In2Al2BAs5(11-20) surface (R3m, rhombohedral), 8.0 Å film by r2SCAN meta-GGA → calculated minimum direct band gap 1.430 eV
sodium bismuth indium selenide (Na2BiInSe4) (P2/m, monoclinic), neutral sodium monovacancy (VNa) (site 2 of 2), 32-atom cell by PBEsol+D3(BJ) (remark: doubtful) → net spin magnetic moment per cell 0.398 μB, maximum atom-resolved spin moment 0.036 μB
V-Ga compound V2Ga, film, in (110) orientation,, about 11 Å thick, with Sn for the outermost Ga by DFT-LDA → net spin moment 0.10 μ_B/atom
Ba-Rh-Zn compound BaRh2Zn2 (I4/mmm, tetragonal), (1 0 0) surface plane, 4.5 Å film by HISS → calculated Eg 0.00 eV
cerium silver germanide (CeAgGe) (P63mc, hexagonal) by MACE-MPA-0 (machine-learned potential) → volume 22.8 A^3/atom; vs lab value: volume = 22.98 Å³/atom (diffraction)
Mg5Bi (P-62m), (10-10) surface, 19.2 Å film by HSE06 hybrid DFT → E_vac − EF 3.43 eV
barium ruthenium germanide (BaRu2Ge2) (Fddd, orthorhombic), (0 1 0) surface plane, 7.9 Å film by GAM → E_vac − EF 3.62 eV
Sr-Ca-Ag compound Sr2CaAg6, film, in (10-10) orientation,, about 7 Å thick ({11-20} on the underlying hexagonal axes), with Cu for the outermost Ag by r2SCAN meta-GGA (remark: doubtful: the k-mesh, or the interpolation on it, may be too coarse) → E_vac − EF 3.14 eV
CdCo2F6 (P-31m), Ga substituting for Co, 1 in 6 by HSE12s (remark: doubtful: the moment doesn't fit the electron count, so bands are partly filled on this k-mesh) → calculated largest gap near EF 4.638 eV, calculated HOMO-LUMO energy gap ΔEHL 0.000 eV, net spin magnetic moment per cell 15 μB, maximum atom-resolved spin moment 2.819 μB
Sb2S2Te (R3m, rhombohedral) by PBEsol+D3(BJ)-ATM (remark: without LO-TO splitting) → highest phonon wavenumber at q = 0 (without LO–TO splitting) 249 cm⁻¹
In3SeF7, neutral fluorine monovacancy (VF) (site 1 of 3) in a sheet, 33-atom cell, from the pure elements by SevenNet-l3i5 (machine-learned potential) → E_form 3.23 eV
gallium aluminum phosphide (Ga5Al2P7) (R3m, rhombohedral), neutral phosphorus on the gallium site (PGa) (site 4 of 5), 42-atom cell, from the pure elements by BEEF-vdW (remark: doubtful: it includes the strain energy of another functional's geometry) → E_form 2.89 eV
calcium beryllium nitride (Ca2BeN2) (I4/mmm, tetragonal), (1 0 0) surface plane, 5.3 Å film by r2SCAN meta-GGA → average nearest-neighbour interatomic distance 1.833 angstrom, geometric slab thickness excluding atomic radii 3.825 angstrom, smallest interatomic separation 1.538 angstrom
Cu2Co2TiSnSe8 (C2/m, monoclinic) by HSE06 hybrid DFT (remark: doubtful: the cell and its end members may not have kept one structure) → mixing energy relative to CuCoSnSe4 and CuCoTiSe4 in the Imma structure 8.982 meV per atom
ordered Cd0.2Hg0.4Zn0.4Te(1 0 0) surface (I-4m2, tetragonal), 4.5 Å film by HISS → calculated minimum direct band gap 2.529 eV
La3GaAl4O12 (Cm) by DSH → calculated Eg 6.89 eV
Mg-Sc-Zn compound Mg4ScZn5 (P4/mmm, tetragonal), (1 1 0) surface plane, 6.9 Å film by HSE06 hybrid DFT (remark: doubtful: the cells may differ in a second way, such as a distortion that only some of them made, so their differences needn't come from the stated change) → E_vac − EF 3.97 eV
yttrium nickel aluminum sulfide (Y3NiAlS7) (P63, hexagonal), arsenic-for-sulfur substitution (AsS) (site 3 of 3), 1 in 14 by r2SCAN meta-GGA → net spin magnetic moment per cell 3 μB, maximum atom-resolved spin moment 1.205 μB
Ga2AlAsSb2 (Pm), In substituting for Ga (site 1 of 4), 1 in 8 by r2SCAN+D3(BJ)-ATM → substitutional energy 0.36 eV
Mo-Co-Ni compound Mo2CoNi (I4/mmm, tetragonal), neutral molybdenum on the cobalt site (MoCo), 32-atom cell, from the pure elements by DFT (PBEsol) → E_form 0.84 eV
ordered Cd0.2Hg0.4Zn0.4Se (I-4m2, tetragonal) by r2SCAN+D4 → hole effective mass mh* harmonically averaged over directions 0.134 m_e
Sr2Si3 (Cmcm) by DFT (PBEsol) → calculated Eg 0.00 eV
Mo-Ir-Al compound MoIr2Al (P4/mmm, tetragonal), (1 1 0) surface plane, 4.0 Å film by HSE06 hybrid DFT (remark: doubtful: it includes the strain energy of another functional's geometry) → surface energy per unit area 2.97 J m⁻²
HfTiZrNi4Si4 (Imm2, orthorhombic) by r2SCAN+rVV10 → formation energy from the elements -0.89 eV/atom